Experimentally, SiC (alpha, wurtzite, P63mc) has a static permittivity of 10.2 (300 K). SiC in P3m1, trigonal was studied in r2SCAN meta-GGA, where its static dielectric constant ε0 equals 10.

Within r2SCAN and r2SCAN+rVV10, Al2TeSe4 in I4/m, tetragonal is found to have a static dielectric constant ε0 of 16.

Within r2SCAN+U and HSE06, NiRhTaO6 (nickel rhodium tantalum oxide) in P42nm, tetragonal is found to have a static dielectric constant ε0 of 46.

GaCrF6 in R-3 was studied in r2SCAN+U and HSE06, where its static dielectric constant ε0 equals 6.

C4H8MnN2O6 in C2/c, monoclinic was studied in r2SCAN+U+rVV10 and HSE06, where its static dielectric constant ε0 equals 5.

Within r2SCAN and HSE06, Au(BF4)F in P4/n, tetragonal is found to have a static dielectric constant ε0 of 6.

Zn2Si2As3P in C2, monoclinic was studied in r2SCAN meta-GGA, where its static dielectric constant ε0 equals 12.

cristobalite-type BPO4 in I-4 was studied in r2SCAN meta-GGA, where its static dielectric constant ε0 equals 5.

Within r2SCAN meta-GGA, 2H-LiNbS2 is found to have a static dielectric constant ε0 of 15.

KNiPS4 in P42/mnm, tetragonal was studied in r2SCAN and r2SCAN+rVV10, where its static dielectric constant ε0 equals 6.

Cr4OF11 in P2, monoclinic was studied in r2SCAN+U and HSE06, where its static dielectric constant ε0 equals 6.

Within r2SCAN+U and HSE06, CsCoF3 (cesium cobalt fluoride) in C2/m, monoclinic is found to have a static dielectric constant ε0 of 6.

GaNbO4 (gallium niobium oxide) in C2/m, monoclinic was studied in r2SCAN meta-GGA, where its static dielectric constant ε0 equals 15.

Rb3Mn2Br7 (rubidium manganese bromide) in I4/mmm, tetragonal was studied in r2SCAN+U+rVV10 and HSE06, where its static dielectric constant ε0 equals 9.

CaSn(SO4)3 in R3c, rhombohedral was studied in r2SCAN meta-GGA, where its static dielectric constant ε0 equals 6.

Within r2SCAN meta-GGA, MgBeS2 in I-42d is found to have a static dielectric constant ε0 of 7.

Within r2SCAN and r2SCAN+rVV10, HgCdTe2 (mercury cadmium telluride) in Pbcn, orthorhombic is found to have a static dielectric constant ε0 of 14.

BaY2Se4 in Cmcm was studied in r2SCAN and r2SCAN+rVV10, where its static dielectric constant ε0 equals 16.

Within r2SCAN+U and HSE06, Zn2NiTa2O8 (zinc nickel tantalum oxide) in C2/c, monoclinic is found to have a static dielectric constant ε0 of 16.

NaNd3GeS7 in P63, hexagonal was studied in r2SCAN meta-GGA, where its static dielectric constant ε0 equals 15.

When Al2Si2O5(OH)4 (P1) is measured, the static permittivity is 5.1 (powder, immersion method). kaolinite Al2Si2O5(OH)4 was studied in r2SCAN and r2SCAN+rVV10, where its static dielectric constant ε0 equals 6.

SeS in C2, monoclinic was studied in r2SCAN and r2SCAN+rVV10, where its static dielectric constant ε0 equals 7.

CoB2O4 in C2/c was studied in r2SCAN+U and HSE06, where its static dielectric constant ε0 equals 9.

Within PBEsol+U, double perovskite Ba2MnWO6 is found to have a static dielectric constant ε0 of 35.